{"formula": "monoclinic N2 O1 Si1 Ti1", "sg": "Cc, No. 9", "xc": "HSE06", "calculated bandgap [eV]": 3.81}
{"formula": "fluorite-type LaH2", "sg": "Fm-3m, No. 225", "xc": "GGA-PBEsol", "calculated bandgap [eV]": 0.00, "lab value": "band gap 0 eV (metallic, no gap)"}
{"formula": "rhombohedral Al1 S1 Se1 Tl1(11-20) slab", "sg": "R3m, No. 160", "case": "3.7 Å thick film", "xc": "GGA-PBE", "calculated bandgap [eV]": 1.80}
{"formula": "monoclinic scandium indium nitride Sc2InN3(100) slab", "sg": "C2/m, No. 12", "case": "9.6 Å thick film", "xc": "GGA-PBE", "calculated bandgap [eV]": 0.29}
{"formula": "orthorhombic aluminum niobium oxide AlNbO4", "sg": "Pbcn, No. 60", "xc": "r2SCAN+D3(BJ)", "calculated bandgap [eV]": 3.23}
{"formula": "rhombohedral cadmium zirconium oxide CdZrO3", "sg": "R3c, No. 161", "xc": "HSE06@PBE", "calculated bandgap [eV]": 4.16}
{"formula": "monoclinic tantalum vanadium niobium oxide TaVNb2O10", "sg": "Pm, No. 6", "xc": "TPSS", "calculated bandgap [eV]": 1.81}
{"formula": "rhombohedral cadmium zinc sulfide CdZnS2(11-20) slab", "sg": "R3m, No. 160", "case": "8.0 Å thick film", "xc": "PBE0@PBE", "calculated bandgap [eV]": 3.67}
{"formula": "orthorhombic Ta-Cu-Al compound TaCuAl2", "sg": "Fmmm, No. 69", "xc": "LAK", "calculated bandgap [eV]": 0.00}
{"formula": "NiH", "case": "(001) film, about 7 Å thick, with V for the outermost Ni", "xc": "GGA-PBE", "calculated bandgap [eV]": 0.00}
{"formula": "monoclinic indium gallium aluminum oxide InGa2AlO6", "sg": "Cm, No. 8", "xc": "HSE06@PBE", "calculated bandgap [eV]": 3.98}
{"formula": "orthorhombic cadmium mercury zinc telluride CdHgZnTe3(010) slab", "sg": "Imm2, No. 44", "case": "4.6 Å thick film", "xc": "HSE06@PBE", "calculated bandgap [eV]": 2.26}
{"formula": "trigonal Hg2 S2 Se1 Zn1(11-20) slab", "sg": "P3m1, No. 156", "case": "4.2 Å thick film", "xc": "HSE06+D4", "calculated bandgap [eV]": 2.41}
{"formula": "layered hexagonal AlN", "sg": "P6_3/mmc, No. 194", "xc": "HSE06@PBE", "calculated bandgap [eV]": 4.47, "lab value": "AlN (P63mc): band gap 6.02 eV (298 K, direct)"}
{"formula": "SnO", "sg": "Pmn21", "case": "sheet, 2 layers", "xc": "LDA", "calculated bandgap [eV]": 2.04, "lab value": "SnO (P4/nmm): optical gap 4.2 eV (nanostructure, 1 layer, electron energy-loss onset)"}
{"formula": "rhombohedral C2 Hf1 Si1", "sg": "R3m, No. 160", "xc": "HSE06@PBE", "calculated bandgap [eV]": 2.07}
{"formula": "HfZrO4", "sg": "Pmmn", "xc": "HSE06@PBE", "calculated bandgap [eV]": 6.26}
{"formula": "thortveitite (Sc2Si2O7)", "xc": "HSE06", "calculated bandgap [eV]": 6.34}
{"formula": "B2PN", "sg": "P-4m2", "xc": "PBE0", "calculated bandgap [eV]": 2.05}
{"formula": "rutile SnO2(001) slab", "sg": "P4_2/mnm, No. 136", "case": "4.9 Å thick film", "xc": "optB86b-vdW", "calculated bandgap [eV]": 0.41, "lab value": "bulk SnO2 (tetragonal, P42/mnm): band gap 3.6 eV"}
{"formula": "WN2", "sg": "P-6m2", "case": "(11-20) surface, 4.3 Å film", "xc": "HSEsol", "calculated bandgap [eV]": 0.00}
{"formula": "tetragonal copper aluminum gallium sulfide Cu2AlGaS4", "sg": "I-4, No. 82", "xc": "GGA-PBE", "calculated bandgap [eV]": 1.10}
{"formula": "tetragonal Br5 Cl1 Cs2 Pb2", "sg": "I4/mmm, No. 139", "xc": "HSE06@PBE", "calculated bandgap [eV]": 2.05}
{"formula": "orthorhombic Ge1 Hf1 O4(100) slab", "sg": "Cmmm, No. 65", "case": "6.6 Å thick film", "xc": "BLYP", "calculated bandgap [eV]": 1.60}
{"formula": "Sn2SiGeO8", "sg": "Pm", "xc": "HSE06@PBE", "calculated bandgap [eV]": 2.94}
{"formula": "monoclinic Ga1 In3 S1 Se3", "sg": "Pm, No. 6", "case": "two-dimensional (2D) nanosheet, 1L", "xc": "HSE06@PBE", "calculated bandgap [eV]": 2.38}
{"formula": "orthorhombic mercury zinc telluride Hg2ZnTe3(010) slab", "sg": "Imm2, No. 44", "case": "20.6 Å thick film", "xc": "rSCAN", "calculated bandgap [eV]": 0.65}
{"formula": "cubic Ta(110) slab", "sg": "Im-3m, No. 229", "case": "13.9 Å thick film", "xc": "r2SCAN+rVV10", "calculated bandgap [eV]": 0.00, "lab value": "bulk Ta (Im-3m): band gap 0 eV (a metal, no gap)"}
{"formula": "monoclinic Ru-Cu-Al compound Ru2Cu3Al5(100) slab", "sg": "C2/m, No. 12", "case": "18.2 Å thick film", "xc": "GGA-PBEsol", "calculated bandgap [eV]": 0.00}
{"formula": "Sr2HfZrO6", "sg": "P4/mmm", "xc": "GGA-PBEsol", "calculated bandgap [eV]": 3.46}
{"formula": "orthorhombic gallium aluminum nitride GaAlN2", "sg": "Pmn2_1, No. 31", "xc": "GW (G0W0@PBE)", "calculated bandgap [eV]": 4.36}
{"formula": "rhombohedral Li4 S1 Se1(11-20) slab", "sg": "R-3m, No. 166", "case": "8.3 Å thick film", "xc": "LDA", "calculated bandgap [eV]": 3.14}